YAgOSe (R-3m, no. 166) / DFT-PBEsol / harmonic average of the effective mass of holes over crystal directions: 0.914 m_0 / isotropic shear modulus μ (Hill approximation): 41.50 GPa / aggregate Young's modulus Y (VRH): 109.4 GPa / elastic stiffness coefficient c11: 142.1 GPa / elastic stiffness coefficient c12: 78.19 GPa
Cs₄RhO₄ (I4/m, no. 87) / DFT-r2SCAN (remark: not the ground state) / harmonic average of the effective mass of holes over crystal directions: 4.237 m_0 / largest atomic spin magnetic moment: 1.479 μ_B
IrSbP (P2₁/c, no. 14) / WC (remark: doubtful) / harmonic average of the effective mass of holes over crystal directions: 0.295 m_0
Al4PAs3 (P3m1) / DFT-PBEsol / harmonic average of the effective mass of holes over crystal directions: 0.315 m_0 / isotropic shear modulus μ (Hill approximation): 39.49 GPa / aggregate Young's modulus Y (VRH): 100.9 GPa / elastic stiffness coefficient c11: 134.1 GPa / elastic stiffness coefficient c12: 52.88 GPa
ordered OsSi₀.₅Ge₀.₅ (P2₁, no. 4) / WC (remark: doubtful) / harmonic average of the effective mass of holes over crystal directions: 0.896 m_0
SnBiSbTe4 (P2/m) / SG4 / harmonic average of the effective mass of holes over crystal directions: 0.140 m_0
Mg₆STe₅ (C2/m, no. 12) / N12 (remark: doubtful) / harmonic average of the effective mass of holes over crystal directions: 0.494 m_0
MgIn₂S₂Te₂ (C2, no. 5) / mBEEF (remark: doubtful) / harmonic average of the effective mass of holes over crystal directions: 0.445 m_0
Tl2ReBr6 (C2/m) / SCAN (remark: not the ground state; doubtful) / harmonic average of the effective mass of holes over crystal directions: 1.519 m_0
Sr₂BiSbO₆ (R3, no. 146) / DFT-HSE06 (remark: doubtful) / harmonic average of the effective mass of holes over crystal directions: 5.976 m_0
RbKPtTe₂ (Imm2, no. 44) / mBJ (remark: doubtful) / harmonic average of the effective mass of holes over crystal directions: 2.062 m_0
ordered Sr₀.₇₅Ca₀.₂₅O (Pm-3m, no. 221) / SCAN+rVV10 / harmonic average of the effective mass of holes over crystal directions: 0.897 m_0
AgBSe₂ (P-1, no. 2) / r2SCAN+rVV10 / harmonic average of the effective mass of holes over crystal directions: 0.674 m_0
Na₂SnICl₃ (Amm2, no. 38) / DFT-PBEsol / harmonic average of the effective mass of holes over crystal directions: 0.991 m_0 / isotropic shear modulus μ (Hill approximation): 8.08 GPa / aggregate Young's modulus Y (VRH): 20.93 GPa / highest Γ-point phonon frequency of the simulation cell: 190.7 cm^-1 / mixing energy relative to Na₂SnI₄ and Na₂SnCl₄ in the Cmmm structure: -4.580 meV per atom / Hill-averaged Poisson ratio: 0.295
Mg₂ZnCd₃Se₄Te₂ (Cm, no. 8) / DFT-r2SCAN / harmonic average of the effective mass of holes over crystal directions: 0.367 m_0 / mixing energy relative to MgZn₂Se₂Te and MgCd₂Se₂Te in the Cmc21 structure: -1.140 meV per atom
Li2AlGaTeSe3 (P1) / DFT-r2SCAN / harmonic average of the effective mass of holes over crystal directions: 0.533 m_0 / mixing energy relative to Li₂AlGaTe₄ and Li₂AlGaSe₄ in the Pc structure: 10.01 meV per atom
Ba₂ScBiO₂Te₃ (Cm, no. 8) / vdW-DF2 (remark: doubtful) / harmonic average of the effective mass of holes over crystal directions: 0.688 m_0
ordered Mg₀.₅Zn₀.₅Se (Cm, no. 8) / DFT-HSE06 / harmonic average of the effective mass of holes over crystal directions: 0.405 m_0
BaLaS₂F (P4/nmm, no. 129) / DFT-PBEsol / harmonic average of the effective mass of holes over crystal directions: 1.341 m_0 / isotropic shear modulus μ (Hill approximation): 10.23 GPa / aggregate Young's modulus Y (VRH): 28.89 GPa / elastic stiffness coefficient c11: 100.9 GPa / elastic stiffness coefficient c12: 39.02 GPa
MgPb₇Se₇S (Cm, no. 8) / DFT-PBEsol / harmonic average of the effective mass of holes over crystal directions: 0.236 m_0 / mixing energy relative to MgPb₇Se₈ and MgPb₇S₈ in the C2/m structure: 2.875 meV per atom
SnSe (P21/m) / rVV10 / harmonic average of the effective mass of holes over crystal directions: 0.176 m_0; vs lab value: SnSe (orthorhombic Pnma (layered, black-phosphorus-like)): hole mass 0.2 m_e (Shubnikov-de Haas oscillations)
Hf₂Ti₂SnS₁₀ (C2/m, no. 12) / r2SCAN+D3(BJ) (remark: doubtful) / harmonic average of the effective mass of holes over crystal directions: 0.740 m_0
Zn₂Cd₄S₅Se (P1, no. 1) / DFT-PBEsol / harmonic average of the effective mass of holes over crystal directions: 0.294 m_0 / isotropic shear modulus μ (Hill approximation): 21.41 GPa / aggregate Young's modulus Y (VRH): 57.82 GPa / highest Γ-point phonon frequency of the simulation cell: 304.8 cm^-1 / mixing energy relative to Zn₆S₅Se and Cd₆S₅Se in the C222 structure: 6.588 meV per atom / Hill-averaged Poisson ratio: 0.350
CsK₂Au₃C₆ (C2/m, no. 12) / WC / harmonic average of the effective mass of holes over crystal directions: 0.756 m_0